Computed values

PET-OMat-S (machine-learned potential) gives orthorhombic TiMoNiRu₅ (space group Pmm2) an average volume per atom of 13.9 Å³/atom. DFT (PBEsol) gives monoclinic scandium sesquioxide (space group C2/m) an average volume per atom of 11.9 Å³/atom. In the lab, Sc2O3 (Ia-3) shows a volume of 11.89 Å³/atom (296 K, diffraction). MACE-MPA-0 (machine-learned potential) predicts that alpha-nickel(II) molybdate (space group C2/m) ((001) in-plane biaxial strain of +0.8%) has an average volume per atom of 12.9 Å³/atom. DFT (PBEsol) predicts that FeRhPdMn (space group I-4m2) (at 6 GPa) has an average volume per atom of 12.8 Å³/atom. DFT (PBEsol) predicts that SrMg2Pt (space group Cmcm) has an average volume per atom of 24.2 Å³/atom. DFT (PBEsol) predicts that cubic Ga₂RuIr (space group Fm3̄m) has an average volume per atom of 13.5 Å³/atom. BLYP gives orthorhombic SrCu₂O₃ (space group Pmmn) (uniaxial strain ∥ [001]: -2%) an average volume per atom of 14.2 Å³/atom. DFT (PBEsol) predicts that rhombohedral Mg₂In₃ (space group R3̄m) ((112̄0) in-plane biaxial strain of -3%) has an average volume per atom of 22.9 Å³/atom. PET-OMat-S+D3(BJ) (machine-learned potential) predicts that monoclinic InGa₅Te₃Se₃ (space group Cm) (pressure: 1 GPa) has an average volume per atom of 26.8 Å³/atom. SevenNet-l3i5 (machine-learned potential) predicts that tetragonal Cs₂AlH₅ (space group P4/mmm) has an average volume per atom of 20.3 Å³/atom. DFT (PBEsol) predicts that monoclinic SrY₂Se₄ (space group P2/m) has an average volume per atom of 29.2 Å³/atom. r2SCAN meta-GGA predicts that SnSe (space group I4/m) (+1.6% biaxial strain in the (001) plane) has an average volume per atom of 35.1 Å³/atom. As measured, unstrained SnSe (Fm-3m) has a volume of 27.27 Å³/atom (diffraction). PET-MAD-S 1.6 (machine-learned potential) predicts that hexagonal MgGaB₄ (space group P6/mmm) has an average volume per atom of 9.3 Å³/atom. r2SCAN meta-GGA predicts that rhombohedral GeZr₃SnO₁₀ (space group R3m) has an average volume per atom of 10.6 Å³/atom. MACE-MPA-0 (machine-learned potential) predicts that orthorhombic TaWMo₄CoIr (space group Pmm2) has an average volume per atom of 15.3 Å³/atom. MACE-MPA-0 (machine-learned potential) predicts that Cs2MgGe (space group Cmcm) has an average volume per atom of 44.6 Å³/atom. optB88-vdW predicts that tetragonal VCoGe₂ (space group P4/nmm) has an average volume per atom of 14.1 Å³/atom. rev-vdW-DF2 gives monoclinic AgNCO (space group Pm) an average volume per atom of 13.7 Å³/atom. r2SCAN meta-GGA predicts that cubic FeIr₂Ge (space group Fm3̄m) has an average volume per atom of 13.9 Å³/atom. r2SCAN meta-GGA gives orthorhombic PbMg₂O₃ (space group Immm) an average volume per atom of 12.4 Å³/atom. GFN1-xTB (tight binding) gives rhombohedral ordered AlAs₀.₇₅Sb₀.₂₅ (space group R3m) (uniaxial strain ∥ [0001]: +2%) an average volume per atom of 22.8 Å³/atom. HSE06 hybrid DFT gives Sc2GeSe4 (space group P1) (P1 order with 61% unlike pairs) an average volume per atom of 24.3 Å³/atom. r²SCAN+rVV10 gives triclinic C₁₀H₁₄O₄Pt (space group P1̄) an average volume per atom of 9.0 Å³/atom. In experiments on it, the volume is 9.54 Å³/atom (200 K, diffraction). r²SCAN+rVV10 predicts that tetragonal CrPt₁₂Zn₃ (space group P4/mmm) has an average volume per atom of 14.6 Å³/atom. HSE06 hybrid DFT predicts that tetragonal Mg₈Al (space group I4/mmm) has an average volume per atom of 22.1 Å³/atom. r2SCAN meta-GGA predicts that orthorhombic VW₃O₈ (space group Pmmn) has an average volume per atom of 10.8 Å³/atom. r²SCAN+D3(BJ)-ATM predicts that AgZnGaSe3 (space group Cm) has an average volume per atom of 23.9 Å³/atom. r²SCAN+rVV10 predicts that rhombohedral SbGaS₃ (space group R3m) has an average volume per atom of 21.5 Å³/atom. SevenNet-l3i5 (machine-learned potential) predicts that orthorhombic TiCo₆Al₆ (space group Immm) ((001) in-plane biaxial strain of +2%) has an average volume per atom of 13.1 Å³/atom. r2SCAN meta-GGA gives tetragonal TaNi₆Ge (space group P4/mmm) an average volume per atom of 11.6 Å³/atom. PET-OMat-S (machine-learned potential) predicts that orthorhombic B₂Al₂AsSb₃ (space group Fmm2) has an average volume per atom of 22.6 Å³/atom. PET-OMat-S (machine-learned potential) predicts that orthorhombic copper germanium selenide has an average volume per atom of 22.3 Å³/atom. Experiment gives Cu2GeSe3 (Cc) a volume of 21.48 Å³/atom (293 K, diffraction).